[DFT-LDA] MgI2 (R-3m): elastic constant C33 = 29.75 GPa, elastic constant C44 = 7.21 GPa, Poisson's ratio (Hill average) = 0.267
[r2SCAN meta-GGA] CdZnS2 (P-4m2), on the lattice of CdZnSe2: elastic constant C33 = 59.74 GPa, elastic constant C44 = 30.83 GPa, Poisson's ratio (Hill average) = 0.219, longitudinal speed of sound in a polycrystal = 4.132 km/s, transverse speed of sound in a polycrystal = 2.480 km/s, elastic Debye temperature = 277.3 K
[GFN1-xTB (tight binding)] NbW3S6Se2 (P3m1): elastic constant C33 = 92.34 GPa, elastic constant C44 = 4.68 GPa, Poisson's ratio (Hill average) = 0.310
[DFT (PBE)] ordered Al0.2Sc0.8N (R-3m): elastic constant C33 = 445.8 GPa, elastic constant C44 = 138.0 GPa, Poisson's ratio (Hill average) = 0.212, longitudinal speed of sound in a polycrystal = 9.743 km/s, transverse speed of sound in a polycrystal = 5.887 km/s, elastic Debye temperature = 874.4 K
[DFT (PBE)] K2AgF3 (P-3m1): elastic constant C33 = 50.54 GPa, elastic constant C44 = 8.90 GPa
[DFT (PBEsol)] InAl2As3 (P3m1): elastic constant C33 = 128.0 GPa, elastic constant C44 = 30.09 GPa
[DFT-LDA] Ca2AsCl (P3m1): elastic constant C33 = 74.24 GPa, elastic constant C44 = 3.28 GPa, Poisson's ratio (Hill average) = 0.377
[DFT-LDA] ordered Ba0.5Ca0.5SnO3 (P4/mmm): elastic constant C33 = 329.4 GPa, elastic constant C44 = 73.40 GPa, Poisson's ratio (Hill average) = 0.272, longitudinal speed of sound in a polycrystal = 6.734 km/s, transverse speed of sound in a polycrystal = 3.768 km/s, elastic Debye temperature = 528.8 K
[r2SCAN meta-GGA] Ga3As2Sb (I-4m2): elastic constant C33 = 105.4 GPa, elastic constant C44 = 51.99 GPa, Poisson's ratio (Hill average) = 0.238, Vickers hardness (empirical estimate) = 6.326 GPa, longitudinal speed of sound in a polycrystal = 4.766 km/s, transverse speed of sound in a polycrystal = 2.793 km/s
[DFT (PBE)] WZ GaAs: elastic constant C33 = 138.7 GPa, elastic constant C44 = 32.38 GPa, Poisson's ratio (Hill average) = 0.231, Vickers hardness (empirical estimate) = 6.034 GPa, longitudinal speed of sound in a polycrystal = 4.749 km/s, transverse speed of sound in a polycrystal = 2.810 km/s; vs measured: GaAs (F-43m): Poisson's ratio 0.244 (isotropic average of measured elastic constants), Knoop hardness 750 kgf/mm² (50 g load), longitudinal speed of sound 5.15 km/s (acoustic velocity for backward Brillouin scattering), transverse speed of sound 3.35 km/s (single crystal, 300 K, piezoelectrically active shear mode)
[DFT-LDA] α-SnO, Cmce symmetry prior to optimization: elastic constant C33 = 44.17 GPa, elastic constant C44 = 29.99 GPa, energy relative to the P4/nmm structure = 0.040 meV/atom
[DFT (PBEsol)] ordered Sn0.25Ge0.75 (P-4m2): elastic constant C33 = 94.41 GPa, elastic constant C44 = 44.55 GPa, Poisson's ratio (Hill average) = 0.244, Vickers hardness (empirical estimate) = 5.435 GPa, longitudinal speed of sound in a polycrystal = 4.423 km/s, transverse speed of sound in a polycrystal = 2.572 km/s
[DFT (PBE)] Al2CS (R3m): elastic constant C33 = 140.3 GPa, elastic constant C44 = 42.30 GPa
[DFT (PBE)] BaSnO2S (P4/mmm): elastic constant C33 = 149.8 GPa, elastic constant C44 = 39.37 GPa, Poisson's ratio (Hill average) = 0.233, longitudinal speed of sound in a polycrystal = 5.320 km/s, transverse speed of sound in a polycrystal = 3.139 km/s, elastic Debye temperature = 391.6 K
[DFT (PBEsol)] ScGeSe2I (I-4m2): elastic constant C33 = 94.21 GPa, elastic constant C44 = 9.53 GPa
[revPBE] Al2AsSb (P3m1): elastic constant C33 = 117.1 GPa, elastic constant C44 = 26.54 GPa, Poisson's ratio (Hill average) = 0.251, Vickers hardness (empirical estimate) = 4.855 GPa, longitudinal speed of sound in a polycrystal = 5.026 km/s, transverse speed of sound in a polycrystal = 2.900 km/s